Calculated properties

When Ba3N2 (space group C2/m) is calculated with HSE06, the computed band gap is 0.00 eV.
We ran PBEsol+SOC on trigonal Mn$_2$Rh$_3$P (space group P$\bar{3}$m1) and found that its net magnetic moment is 1.55 μB per atom.
When orthorhombic Cu$_5$Ni$_3$ (space group Cmmm) is calculated with SevenNet-0 (machine-learned potential) (remark: without LO-TO splitting), the highest zone-center phonon frequency is 252 cm⁻¹.
When tetragonal Mg$_2$La$_2$Sb$_2$P (space group I4/mmm) is calculated with PBEsol, the formation energy is -0.89 eV per atom.
We ran r²SCAN on orthorhombic CrPt$_2$ (space group Cmcm) and found that its formation energy is -0.29 eV per atom.
We ran r²SCAN on monoclinic SnGe$_5$Se$_{12}$ (space group C2) (uniaxial strain ε = +1% along [100]) and found that its longest distance from Sn to its first shell of neighbours is 2.562 Å.
We ran LAK on tetragonal GeSb$_2$Te$_4$ (space group I$\bar{4}$m2) (remark: doubtful: it includes the strain energy of another functional's geometry) and found that its formation energy is 0.12 eV per atom. When GeSb2Te4 (phase not stated) is measured, the formation enthalpy is -92 kJ/mol.
When monoclinic Mn$_3$IrRhSe$_8$ (space group Cm) (under 2 GPa) is calculated with PBEsol (remark: not the ground state), the longest distance from Ir to its first shell of neighbours is 2.555 Å and the change in volume is -11.96 %.
When rhombohedral MgSn$_2$Sb$_2$ (space group R$\bar{3}$m) is calculated with OFR2, the formation energy is -0.11 eV per atom.
When AgCuAl2Se4 (space group I-42m) is calculated with PBEsol (remark: doubtful: it relaxed to a cell whose proportions differ from the given one's by over 8%), the volume is 22.6 Å³ per atom.
When Ca5B3O9F (space group Cm) (+4.5% shear strain between [100] and [010]) is calculated with HSE06, the computed band gap is 6.03 eV.
We ran PET-OMat-S+D3(BJ) (machine-learned potential) on triclinic C$_6$H$_{10}$Cl$_4$N$_4$Pt (space group P$\bar{1}$) (under 1.5 GPa) and found that its volume is 11.3 Å³ per atom. Measurements on C6H10Cl4N4Pt (P-1) at ambient pressure find a volume of 12.77 Å³/atom (293 K, diffraction).
When orthorhombic Ba$_2$CaAs$_2$ (space group Ibam) is calculated with PET-OMAD-S (machine-learned potential), the formation energy is -1.11 eV per atom.
When hexagonal Zr$_2$GaC (space group P6$_3$/mmc) is calculated with r²SCAN, the volume is 17.0 Å³ per atom.
We ran PET-OMat-S (machine-learned potential) on monoclinic Sc$_5$Co (space group C2/m) (biaxially strained by +0.5% in the (001) plane) and found that its energy relative to the unstrained cell is 0.389 meV/atom and its mean in-plane stress, positive in tension is 0.568 GPa.
When hexagonal Hf$_4$MgN$_2$O (space group P$\bar{6}$m2) is calculated with PBEsol, the formation energy is -1.57 eV per atom.
When rutile-type ZrO$_2$ (space group P4$_2$/mnm) is calculated with PBEsol, the density is 5.356 g/cm³, the mean distance to the nearest neighbour is 2.098 Å, the lattice constant a is 4.854 Å, the lattice constant c is 3.243 Å and the mean distance from the Zr site to its 6 nearest neighbours is 2.099 Å. Experimentally, ZrO2 (α, monoclinic, P21/c) has a density of 5.68 g/cm³ (293 K).
When Co3Pt2Ni3 (space group R-3m) is calculated with r2SCAN+rVV10, the density of states within about 0.2 eV of the Fermi level is 0.857 states/eV per atom, the spin polarisation near the Fermi level is -67.93 % and the largest spin moment on one atom is 2.179 μB.
When orthorhombic CaCuO$_2$ (space group Cmmm) (under 16 GPa) is calculated with r2SCAN+D3(BJ), the density of states within about 0.2 eV of the Fermi level is 0.259 states/eV per atom.
When Fe4CoNi15 (space group P4/mmm) (at 12 GPa) is calculated with r²SCAN, the net magnetic moment is 1.24 μB per atom.
When MnCoPdAu6 (space group Cm) is calculated with PBEsol, the formation energy is 0.03 eV per atom.
We ran r²SCAN on GdCoGe3 (space group Cmmm) and found that its bulk modulus is 106 GPa.
When RuAu6Al (space group P4/mmm) is calculated with PBEsol, the volume is 16.3 Å³ per atom.
We ran HSE06+D3 on C20H16 (space group P-1) (remark: doubtful) and found that its hole mass (harmonic mean over directions) is 3.261 m_e.
When AgInSb (space group I4mm) is calculated with MACE-MPA-0 (machine-learned potential) (remark: without LO-TO splitting), the highest zone-center phonon frequency is 92 cm⁻¹.
When rhombohedral TiV$_3$C$_3$ (space group R3m) (biaxially strained by +3% in the (0001) plane) is calculated with r²SCAN, the volume is 10.6 Å³ per atom.
When LaNi2AsN (space group Cmcm) (+1.5% shear strain between [001] and [010]) is calculated with LAK, the density of states within about 0.2 eV of the Fermi level is 0.646 states/eV per atom.
When CaHfN2 (space group P4/nmm) is calculated with HSE06, the computed smallest direct gap is 2.863 eV and the hole mass (harmonic mean over directions) is 0.615 m_e.
We ran r²SCAN on trigonal MgHg$_5$S$_3$Te$_3$ (space group P3m1) and found that its volume is 30.4 Å³ per atom.
When orthorhombic RbIn$_3$I$_4$ (space group Cmmm) is calculated with evGW+BSE, the refractive index at 589 nm with excitons is 2.465.
We ran HSE06 on hexagonal SrPdO$_3$ (space group P6$_3$/mmc) and found that its computed smallest direct gap is 3.527 eV.
We ran PET-OMat-S (machine-learned potential) on orthorhombic BaMg$_2$Pd (space group Cmcm) and found that its volume is 27.8 Å³ per atom.